Calculated properties

| crystal | symmetry | system | experiment | theory | heat of formation [eV/atom] |
|---|---|---|---|---|---|
| Be$_3$CdSe$_4$ | I$\bar{4}$2m | - | - | r2SCAN+rVV10 | -0.84 |
| InPt | P4/mmm | - | - | DFT (r2SCAN) | -0.46 |
| MoTe2 | R3m | - | MoTe2 (P21/m): formation enthalpy = -84 kJ/mol (powder, 298.15 K, quoted from O'Hare and Hope) | HSE06+D3 | -0.33 |
| Cd$_9$Se$_2$Te$_7$ | P$\bar{4}$m2 | - | - | r2SCAN+rVV10 | -0.53 |
| AsNb$_6$S$_6$Se | P$\bar{6}$ | - | - | DFT (r2SCAN) | -1.16 |
| CsZr4N5 | R-3m | - | - | DFT (r2SCAN) | -1.62 |
| BiCsHf$_2$Ta$_5$ | P4/nmm | - | - | r2SCAN+rVV10 | -0.09 |
| Cu$_2$Mn$_2$Mo$_3$O$_{12}$ | P2$_1$2$_1$2$_1$ | - | - | r2SCAN+U | -1.76 |
| tritin tetraoxide | Pca2$_1$ | - | - | r2SCAN+rVV10 | -1.62 |
| Ti5Al4Si | P4/m | - | - | DFT (r2SCAN) | -0.48 |
| LuO$_3$Y | P6$_3$/mmc | - | - | DFT (r2SCAN) | -3.79 |
| Ag$_2$GeS$_2$Se$_2$Zn | C2 | - | - | DFT (r2SCAN) | -0.44 |
| As$_4$O$_{17}$Sr$_{10}$ | P1 | - | - | hybrid DFT (HSE06) | -2.39 |
| α-platinum(IV) oxide | P$\bar{3}$m1 | - | PtO2 (phase not stated): formation enthalpy = -134 kJ/mol (298 K) | r2SCAN+rVV10 | -0.60 |
| B$_2$LaRu$_3$ | P6/mmm | - | - | DFT (r2SCAN) | -0.44 |
| radium nitrate | P$\bar{1}$ | - | - | r2SCAN+rVV10 | -1.19 |
| Ba$_2$HfS$_6$ | P2$_1$ | no spin | - | r2SCAN+rVV10 | -1.70 |
| Cu$_2$GeTe$_4$Tl | I$\bar{4}$2m | - | - | r2SCAN+rVV10 | -0.07 |
| CaMgS$_2$ | Pmma | - | - | DFT (r2SCAN) | -2.04 |
| CuGeSr | Pnma | - | - | DFT (r2SCAN) | -0.41 |
| Lu8Sc8Pd8H | C2/m | no spin | - | DFT (r2SCAN) | -0.67 |
| K$_7$Nb$_8$O$_{24}$ | Pm$\bar{3}$m | - | - | DFT (r2SCAN) | -2.71 |
| AsBeIZn | Cc | - | - | r2SCAN+rVV10 | -0.33 |
| MnNi$_{15}$O$_{16}$ | Immm | - | - | r2SCAN+U | -1.28 |